Calculated properties

Crystal  Space group  System  Theory  Cell volume per atom [Å3/atom]  expt.
tetragonal Sr₃Ru₂O₇  -  ε_biax = -2% in the (110) plane  GGA-PBEsol  12.6  unstrained Sr3Ru2O7 (I4/mmm): volume = 12.96 Å³/atom (diffraction)
TaTiAl₁₀  #148  -  GGA-PBEsol  16.0  -
Cu₂SiS₃  #8  -  r²SCAN  17.6  -
Mg₂TeO₅  #15  -  GGA-PBEsol  11.2  -
CsUO₃Br  #11  +1% strain applied along the [010] axis  r²SCAN  24.5  -
Cs₂LuInI₆  #123  P4/mmm configuration, 33% heteroatomic pairs  r²SCAN  48.8  -
ZnS  #156  -  PET-OMat-S+D3(BJ) (machine-learned potential)  19.5  ZnS (8-layer polytype, P63mc): volume = 19.71 Å³/atom (diffraction)
W₄Mo₃  #166  -  r2SCAN+rVV10  15.7  -